Simulation summary

Q: What does GW (G0W0 from PBE) give for AlH3 (space group R-3c) (-2.25% biaxial strain in the (10-10) plane)?
A: The theoretical direct band gap is 5.058 eV.
Experimentally, unstrained AlH3 (R-3c) has an optical gap of 3.72 eV (powder, UV-vis diffuse reflectance absorption edge).

Q: What does GGA-PBE give for monoclinic YLuSi2O7 (space group C2, monoclinic) (lattice parameters set to LuScSi2O7 values)?
A: The theoretical direct band gap is 5.082 eV.

Task: estimate the HSE06@PBE result for GeSiO4 (space group P321) (+2% uniaxial strain along [0001]).
Answer: theoretical direct band gap 5.518 eV

Q: What does GW (G0W0 from PBE) give for HfO2 (space group P42/nmc)?
A: The theoretical direct band gap is 6.241 eV.
When HfO2 (phase not stated) is measured, the smallest direct gap is 5.9 eV.

Q: What does PBE0@PBE give for monoclinic InAl2N3 (space group Cm, monoclinic) (ε_biax = +1.2% in the (010) plane)?
A: The theoretical direct band gap is 3.349 eV.

Q: What does PBE0 give for trigonal HfSnS2Se2 (space group P3m1, trigonal) (ε_biax = -2.4% in the (0001) plane)?
A: The theoretical direct band gap is 2.555 eV.

Q: What does GGA-PBE give for trigonal CdZn2O3 (space group P3m1, trigonal) (remark: doubtful: the gap is so narrow that the bands may be crossed or inverted)?
A: The theoretical direct band gap is 0.032 eV.

Q: What does GGA-PBEsol give for B2 CsBr?
A: The theoretical direct band gap is 4.435 eV.
When it is measured, the band gap is 7.3 eV (CsCl type, mostly low-temperature values).

Q: What does PBE0@PBE give for orthorhombic RbOH (space group Cmcm, orthorhombic) (ε_biax = -1% in the (001) plane)?
A: The theoretical direct band gap is 5.467 eV.

Q: What does optB88-vdW give for AuAlPt2F12 (space group P-1)?
A: The theoretical direct band gap is 0.932 eV.

Q: What does PBE0@PBE give for InB3N3P (space group Pmm2) (remark: doubtful: the step to a band edge, which was taken from another method's bands, may not hold here)?
A: The theoretical direct band gap is 2.166 eV.

Q: What does GGA-PBEsol give for cubic ZrO2 (space group Fm-3m) (at 7.5 GPa)?
A: The theoretical direct band gap is 3.864 eV.
When ZrO2 (monoclinic, P21/c) at ambient pressure is measured, the smallest direct gap is 5.3 eV (electron energy loss spectroscopy).